Computed values

tetragonal ordered Zr0.4Ti0.6N (I4/mmm, No. 139), -0.75% (001) biaxial strain by RPBE -> density of states N(E) averaged over approximately E_F ± 0.2 eV 0.435 states/eV per atom, E_strain 2.391 meV/atom, mean in-plane stress σ_∥ (positive = tensile) -4.496 GPa
monoclinic Ge2Sb2S5 (Cm, No. 8), +1.6% [001] uniaxial strain, lateral dimensions fixed by r2SCAN (remark: doubtful: the cells may differ in a second way, such as a distortion that only some of them made, so their differences needn't come from the stated change) -> E_strain 1.810 meV/atom, σ (uniaxial, tension positive) -0.134 GPa
Co2PdNi (Pmmm) by EAM (force field) -> softest optical mode frequency at q = 0 (negative if unstable) 115.1 cm^-1
SiO2 (P6222) by PBE -> m_e* 0.51 m₀ [lab value: SiO2 (amorphous): electron mass = 0.5 m_e (film, tunnelling effective mass, thermally grown thin oxide, Fowler-Nordheim tunnelling)]
rhombohedral ordered InP0.4As0.6 (R3m, No. 160) by SevenNet-l3i5 (machine-learned potential) -> mean atomic volume 28.4 Å3/atom
PbHgSe2, 2D form, in-plane strain: +0.75%, biaxial by r2SCAN -> theoretical direct band gap 0.531 eV
hexagonal LiPd (P-6m2, No. 187), +3% (10-10) biaxial strain by PBEsol -> mean atomic volume 14.0 Å3/atom [lab value: unstrained LiPd (P-6m2): volume = 13.70 Å³/atom (diffraction)]
monoclinic ordered W0.25Mo0.75S0.75Te1.25 (Pm, No. 6) by rev-vdW-DF2 (remark: doubtful) -> hole eff. mass (directional harmonic avg.) 2.127 m₀
monoclinic ordered SnS0.25Se0.75 (Pm, No. 6) by rev-vdW-DF2 -> enthalpy of formation -0.49 eV atom⁻¹
GaS, 2D form by PBEsol+D3 -> m_e* 0.52 m₀
MnPtGe (P63/mmc) by r2SCAN -> magnetic moment per atom 1.36 μ_B/atom [lab value: MnPtGe (P-62c): saturation moment per atom = 1.1 μB (powder, 1.8 K, SQUID magnetometry)]
monoclinic AlB4N5 (Cm, No. 8) by LDA -> mean atomic volume 9.0 Å3/atom
NiAs-type MoN (P63/mmc), +2.4% uniaxial strain along [0001], other dimensions held by PBE -> nearest-neighbor distance averaged over all atoms 2.198 Å, shortest Mo nearest-neighbour distance 2.198 Å, distance from Mo to its farthest first-shell neighbor 2.198 Å
tetragonal Ge2TiSnO6 (P4mm, No. 99) by PBEsol -> enthalpy of formation -1.76 eV atom⁻¹
monoclinic C7Si5 (C2, No. 5) by PET-MAD-S 1.6 (machine-learned potential) -> softest optical mode frequency at q = 0 (negative if unstable) 321.9 cm^-1
orthorhombic Li5PS4Cl2 (Amm2, No. 38), -0.5% (001) biaxial strain by GLLB-SC -> hole eff. mass (directional harmonic avg.) 1.558 m₀
orthorhombic WP2 (Cmc21, No. 36), under +1.12% shear between [100] and [010] by PBEsol -> nearest-neighbor distance averaged over all atoms 2.262 Å, shortest P nearest-neighbour distance 2.160 Å, distance from P to its farthest first-shell neighbor 2.160 Å
monoclinic Cd6S2SeTe3 (Cm, No. 8) by SevenNet-0 (machine-learned potential) -> enthalpy of formation -0.54 eV atom⁻¹
orthorhombic Al2In2NAs2Sb (Pmm2, No. 25) by PBE+D4 -> density of states N(E) averaged over approximately E_F ± 0.2 eV 0.084 states/eV per atom
CdMg3O4 (Amm2) by PBEsol+D3 -> mean atomic volume 13.6 Å3/atom
YSi2TaO8 (I-4m2) by PBEsol -> length of lattice vector a 6.665 Å, length of lattice vector c 5.944 Å, theoretical density 5.711 g/cm3, nearest-neighbor distance averaged over all atoms 1.722 Å, shortest Si nearest-neighbour distance 1.630 Å, distance from Si to its farthest first-shell neighbor 1.646 Å
monoclinic NbW2Mo (Pm, No. 6) by PBE -> density of states N(E) averaged over approximately E_F ± 0.2 eV 0.427 states/eV per atom, avg. Fermi velocity v_F 7.438 10⁵ m/s, Hill shear modulus 115.0 GPa, isotropic Young's modulus in the Voigt–Reuss–Hill (VRH) scheme 300.6 GPa, Poisson's ratio from the Hill-averaged bulk and shear moduli 0.306, polycrystalline longitudinal sound velocity 5.420 km/s
hexagonal TlIn2 (P6/mmm, No. 191), same cell size and shape as TlBi2 by r2SCAN (remark: doubtful: differences from other cells or methods may come from unequal k-meshes, smearings or other settings) -> softest optical mode frequency at q = 0 (negative if unstable) 27.81 cm^-1
rhombohedral TaSiC2 (R3m, No. 160) by PET-OMat-S (machine-learned potential) -> C44 53.62 GPa
tetragonal Fe2MnAlO6 (P4/mmm, No. 123), external pressure of 8 GPa by PBE -> density of states N(E) averaged over approximately E_F ± 0.2 eV 0.726 states/eV per atom, spin polarization ratio near the Fermi energy -42.00 %
CuGaOTe (R3m), at 2 GPa by LDA -> density of states N(E) averaged over approximately E_F ± 0.2 eV 0.397 states/eV per atom
spinel Co2SiO4, +2% [001] uniaxial strain by PBE -> theoretical density 5.099 g/cm3, nearest-neighbor distance averaged over all atoms 1.787 Å, shortest Co nearest-neighbour distance 2.090 Å, distance from Co to its farthest first-shell neighbor 2.142 Å, average transverse strain -0.602 % [lab value: unstrained Co2SiO4 (γ (spinel), Fd-3m): density = 5.173 g/cm³ (296 K, X-ray diffraction)]
rhombohedral In3Ga4As7 (R3m, No. 160) by PET-OMAD-S (machine-learned potential) -> bulk modulus B 58 GPa
L12 PdPt3, under +1.2% shear between [110] and [001] by PBEsol -> density of states N(E) averaged over approximately E_F ± 0.2 eV 1.885 states/eV per atom
orthorhombic Sr2ZrSnO6 (Pmm2, No. 25) by SevenNet-l3i5 (machine-learned potential) -> softest optical mode frequency at q = 0 (negative if unstable) 24.16 cm^-1
tetragonal In (I4/mmm, No. 139), external pressure of 1 GPa by PBE -> mean atomic volume 26.8 Å3/atom [lab value: In (I4/mmm) at ambient pressure: volume = 26.14 Å³/atom (diffraction)]
In2Ga3P5 (C2) by SevenNet-l3i5 (machine-learned potential) -> bulk modulus B 63 GPa